Computed values

Task: estimate the DFT (LDA) result for GeSi2O6 (C222).
Answer: atomic volume 14 Å^3/atom

When AgEu2Si3 (Fddd) is measured, a = 8.42, c = 17.864 Å (on the paper's own axes).
Task: estimate the PBE+U result for orthorhombic AgEu2Si3 (Fddd, no. 70).
Answer: lattice parameter a 8.449 Å, b lattice parameter 14.66 Å and c-axis lattice parameter 18.06 Å